BEEF-vdW run on CoNb3S6 in P6322, niobium-site antimony (site 1 of 2), 1 in every 12 substituted (remark: doubtful: it includes the strain energy of another functional's geometry) finished: substitution energy E_sub = 4.89 eV
r2SCAN+rVV10 run on Pt2Ni3 in I4/mmm, (110) facet, 5.7-Å-thick slab finished: net magnetization = 0.69 Bohr magnetons per atom
r2SCAN+D3(BJ) run on Ga2Al4N3P3 in P3m1, neutral nitrogen monovacancy (site 1 of 3), vs. pure elements, 48 atoms/cell finished: E_form = 4.43 eV
DFT-PBEsol run on Zr2CrTi2Mn in Cmcm finished: mass per unit volume = 6.611 g/cc, average nearest-neighbor distance = 2.574 Å, lattice parameter along the a axis = 5.544 Å, lattice parameter b = 8.333 Å, c = 8.375 Å, average distance between Mn and its 12 nearest neighbours = 2.805 Å
WC run on TiRhCu2 in I4/mmm, (100) facet, 5.3-Å-thick slab finished: average DOS within approximately ±0.2 eV of the Fermi level = 0.771 states/eV per atom
DFT (LDA) run on Ni6InSb in P-6m2, neutral Sb-on-Ni antisite (site 1 of 2), 24-atom cell, from the pure elements (remark: doubtful: it includes the strain energy of another functional's geometry) finished: E_form = 1.14 eV
PBEsol+SOC run on CrPd2O6, neutral O vacancy (next to 1 Cr and 2 Pd) in a sheet, 27-atom cell finished: net spin magnetic moment per cell = 5.997 μB, largest atomic spin magnetic moment = 2.125 μB, largest magnitude of the atomic orbital moment μL = 0.056 μB
HISS run on PbBiO2Cl in P21/m finished: calculated maximum gap around the Fermi energy = 3.625 eV, calculated E_gap (HOMO-LUMO) = 3.625 eV; vs measured: PbBiO2Cl (alloy, I4/mmm): band gap 2.55 eV (optical absorption edge)
DFT-PBEsol run on LaAg2SnGe in I4mm, germanium-site gallium, 1 in every 5 substituted finished: substitution energy E_sub = 0.00 eV
DFT-PBEsol run on Ce2S3, (001)-oriented slab, approximately 8 Å thick, with Se on the outermost S sites finished: net magnetization = 0.39 Bohr magnetons per atom
SevenNet-l3i5 (machine-learned potential) run on Cs2TlMnCl6 in Fm-3m, neutral manganese monovacancy, vs. pure elements, 40 atoms/cell finished: E_form = 3.07 eV
DFT-PBEsol run on Sc3NiAl5 in P-62m finished: softest optical mode frequency at q = 0 (negative if unstable) = 159.0 cm-1
r2SCAN+rVV10 run on Pt6Ni5P in Immm, (001) surface, 17.2 Å film finished: net magnetization = 0.48 Bohr magnetons per atom
DFT-r2SCAN run on LaHS2 in P21/m, neutral S vacancy (next to 4 La), 32-atom cell finished: net spin magnetic moment per cell = 0.071 μB, largest atomic spin magnetic moment = 0.047 μB
DFT-HSE06 run on Sc2InAl2N5 in Imm2, (010) facet, 4.4-Å-thick slab finished: IP = 4.63 eV
mBEEF run on MgCu2In in P63/mmc, (10-10) surface, 11.3 Å film (remark: doubtful) finished: average DOS within approximately ±0.2 eV of the Fermi level = 0.373 states/eV per atom
DFT-r2SCAN run on ordered Cs0.75Na0.25Te in Immm finished: electron effective mass = 0.29 m₀
TASK run on HMnCl3, two-dimensional (2D) nanosheet finished: largest atomic spin magnetic moment = 4.633 μB
DFT-PBEsol run on ZnHg2BiI3 in Pm finished: calculated electronic band gap = 0.00 eV
DFT-PBEsol run on RbUAuSe3 in Cmcm finished: lattice parameter along the a axis = 4.113 Å, lattice parameter b = 15.16 Å, c = 10.53 Å, mass per unit volume = 7.666 g/cc, average nearest-neighbor distance = 2.756 Å, separation of the closest pair of atoms = 2.543 Å
DFT-HSE06 run on Sr2Pt2Sn in C2/c, (100) facet, 9.8-Å-thick slab finished: vacuum work function = 2.64 eV
DFT-HSE06 run on IrRhSn in Pnma finished: ΔEf = -0.32 eV/atom
rev-vdW-DF2 run on ScRh4 in I4/m, (110) facet, 8.6-Å-thick slab finished: average DOS within approximately ±0.2 eV of the Fermi level = 1.577 states/eV per atom
DFT-HSE06 run on Ti3Ni3Ge2Si in P-62m, (10-10) facet, 5.3-Å-thick slab finished: average DOS within approximately ±0.2 eV of the Fermi level = 0.571 states/eV per atom
DFT-HSE06 run on Y3Pt8Cu in Cm, neutral Pt vacancy (site 3 of 4), 36-atom cell finished: average DOS within approximately ±0.4 eV of the Fermi level = 0.413 states/eV per atom
DFT-r2SCAN run on Hf2V3Co in R-3m (remark: doubtful: the average over energy may be far from the value at the Fermi level itself, and can even change the other way) finished: average DOS within approximately ±0.4 eV of the Fermi level = 0.892 states/eV per atom
DFT-HSE06 run on ThNCl in P4/nmm, (100) surface, 12.1 Å film finished: calculated Eg (direct) = 4.228 eV
DFT-HSE06 run on MnIrCoGe in F-43m finished: ΔEf = -0.47 eV/atom
DFT-PBEsol run on NbRhCuIn in F-43m finished: mean atomic volume = 15.5 Å3/atom
MS-PBEl run on Zr2PdAl3 in R-3m, V substituting for Zr, 1 in 8 finished: average DOS within approximately ±0.4 eV of the Fermi level = 0.691 states/eV per atom, near-EF spin polarization = -7.56 %, net spin magnetic moment per cell = 4.455 μB, largest atomic spin magnetic moment = 2.310 μB
DFT-PBEsol run on zircon-type HoVO4, (110) facet, 7.5-Å-thick slab finished: IP = 6.53 eV
DFT-r2SCAN run on BaSiSe3 in C2/m, (001) facet, 16.0-Å-thick slab finished: surface energy = 0.16 J/m2